r²SCAN+rVV10 run on C₁₀H₉O₃N₂Cl·H₂O (P1) finished: average volume per atom = 9.4 Å3/atom; vs measured: volume = 9.87 Å³/atom (118 K, diffraction)
DFT (r2SCAN) run on Fe₃NiIr₂ (Cmmm) finished: calculated bandgap energy = 0.00 eV
DFT (r2SCAN) run on Y3HfNi8 (R3m) finished: average volume per atom = 14.6 Å3/atom
DFT (r2SCAN) run on NiIr₂Se₄ (Fd3̄m) finished: average volume per atom = 19.0 Å3/atom
r²SCAN+U shifted to the HSE06 gap run on CoTiF6 (C2/m) finished: direct absorption onset at α = 1 μm⁻¹ = 3.95 eV, calculated absorption onset relative to the band gap = 0.11 eV, direct absorption onset at α = 10 μm⁻¹ = 4.04 eV, α at 589 nm (direct transitions only) = 0.00 per μm, ideal solar cell efficiency for a 0.5 μm thick absorber with direct absorption only = 0.0 %
DFT (r2SCAN) run on YGeS (I4/mmm) finished: average partial charge on yttrium by Bader partitioning = 1.90 e, average partial charge on germanium by Bader partitioning = -0.53 e, average partial charge on sulfur by Bader partitioning = -1.38 e
DFT (r2SCAN) run on Ru₄ZnSi₃ (P4/mmm) finished: Vzz at the Ru nucleus = -1.50 ×10²¹ V/m², EFG asymmetry (Ru) = 0.39, absolute value of eQV_zz/h at the ruthenium nucleus = 16.7 MHz, highest Ru NQR frequency = 4.88 MHz, Vzz at the Zn nucleus = -0.37 ×10²¹ V/m², EFG asymmetry (Zn) = 0.00
DFT (r2SCAN) run on Ta₂GeC (P6₃/mmc) finished: ρλ figure of merit along the worst transport axis = 16.7 ×10⁻¹⁶ Ω m²
r²SCAN+rVV10 shifted to the HSE06 gap run on HoICl₂ (C2/m) (remark: 4f levels left out) finished: direct absorption onset at α = 1 μm⁻¹ = 4.75 eV, calculated absorption onset relative to the band gap = 0.29 eV, direct absorption onset at α = 10 μm⁻¹ = 4.84 eV, α at 589 nm (direct transitions only) = 0.00 per μm, ideal solar cell efficiency for a 0.5 μm thick absorber with direct absorption only = 0.0 %
DFT (r2SCAN) run on LaRhCu (Imma) finished: ρλ figure of merit along the worst transport axis = 22.3 ×10⁻¹⁶ Ω m²
DFT (r2SCAN) run on Sr₂Mg₃InSn₄ (P4̄m2) finished: Vzz at the Sr nucleus = -0.88 ×10²¹ V/m², EFG asymmetry (Sr) = 1, absolute value of eQV_zz/h at the strontium nucleus = 6.47 MHz, highest Sr NQR frequency = 0.986 MHz, Vzz at the In nucleus = -2.95 ×10²¹ V/m², EFG asymmetry (In) = 0.00
hybrid DFT (HSE06) run on vanadium disulfide (Fmm2) finished: calculated bandgap energy = 0.73 eV
DFT (r2SCAN) run on Ca3PuN4 (P2/c) finished: electron mass parallel to the c-axis = 4.6 m_0
DFT (r2SCAN) run on SrCa6Mg (Amm2) finished: Mg atomic magnetic moment μ(Mg) = 0.16 μ_B
DFT (r2SCAN) run on Ti₅Ir₄Cu (P4/mmm) finished: average volume per atom = 14.8 Å3/atom
hybrid DFT (HSE06) run on Ga4SbAs3 (P-43m) finished: calculated smallest valence-to-conduction band separation at the same k-point = 0.83 eV, calculated Eg^SOC = 0.67 eV, calculated minimum direct band gap with spin-orbit coupling = 0.67 eV; vs measured: GaAs0.75Sb0.25 (alloy, F-43m): band gap = 1.08 eV (film, 300 K, photoemission)
DFT (r2SCAN) run on Sc3NiRu2 (Cmmm) finished: average volume per atom = 16.0 Å3/atom
DFT (r2SCAN) run on Sr2YRhO6 (Fm-3m) finished: mean Rh spin magnetic moment including the spin polarization it induces = 1.99 μ_B
r²SCAN+rVV10 run on C12H12N2O2 (P21/c) finished: valence-band separation Ev1 − Ev2 = 0.00 eV
r²SCAN+rVV10 run on AuInZrTe₃ (P2₁/m) finished: elastic stiffness C11 = 43.7 GPa, elastic stiffness C12 = 19.8 GPa, elastic stiffness C13 = 33.3 GPa, elastic stiffness C22 = 72.2 GPa, elastic stiffness C23 = 23.1 GPa, elastic stiffness C33 = 54.0 GPa
DFT (r2SCAN) run on MnNi12Ge3 (P4/mmm) finished: Vzz at the Mn nucleus = 0.42 ×10²¹ V/m², EFG asymmetry (Mn) = 0.00, absolute value of eQV_zz/h at the manganese nucleus = 3.31 MHz, highest Mn NQR frequency = 0.994 MHz
r²SCAN+rVV10 run on EuSnS₂ (P2₁/c) finished: saturation magnetization = 0.82 T
r²SCAN+U shifted to the HSE06 gap run on KFeCl₂F (P4/mmm) finished: n⊥c (λ = 589 nm) = 1.75, c-axis refractive index at 589 nm = 1.66
DFT (r2SCAN) run on RbHfF₅ (Cmce) finished: Vzz at the Rb nucleus = -1.84 ×10²¹ V/m², EFG asymmetry (Rb) = 0.93, absolute value of eQV_zz/h at the rubidium nucleus = 5.93 MHz, highest Rb NQR frequency = 3.37 MHz, Vzz at the Hf nucleus = -22.2 ×10²¹ V/m², EFG asymmetry (Hf) = 0.13
hybrid DFT (HSE06) run on PdCrTe₃ (R3̄) finished: calculated bandgap energy = 0.00 eV
r²SCAN+U run on MgFeSnO₄ (Imma) finished: calculated bandgap energy = 1.07 eV
DFT (r2SCAN) run on Zr₃Si (Pnma) finished: mean interband ε″ (800–2500 nm) = 38
r²SCAN + SOC run on C4H16In2N2S7Sb2 (C2/c) finished: spin-orbit-induced spin splitting in the valence band = 0.00 meV, valence-band spin-splitting constant = 0.00 eV Å, conduction band spin-splitting energy = 0.00 meV, linear spin-splitting coefficient of the conduction band = 0.00 eV Å
DFT (r2SCAN) run on copper(II) tungstate (P1̄) finished: net magnetization = 0.00 μ_B/atom
r²SCAN+U run on rubidium hexafluorotungstate(V) (P1̄) finished: elastic stiffness C11 = 30.8 GPa, elastic stiffness C12 = 12.5 GPa, elastic stiffness C13 = 11.4 GPa, elastic stiffness C22 = 26.9 GPa, elastic stiffness C23 = 13.8 GPa, elastic stiffness C33 = 26.0 GPa
DFT (r2SCAN) run on Ti₂ZnN (R3̄m) finished: R(450 nm) = 47 %, R(550 nm) = 54 %, R(633 nm) = 57 %, R(650 nm) = 57 %
r²SCAN shifted to the HSE06 gap run on Ba₃AlN₃ (P2₁/c) finished: calculated absorption onset relative to the band gap = 0.12 eV, direct absorption onset at α = 10 μm⁻¹ = 2.79 eV, α at 589 nm (direct transitions only) = 0.00 per μm, ideal solar cell efficiency for a 0.5 μm thick absorber with direct absorption only = 15.5 %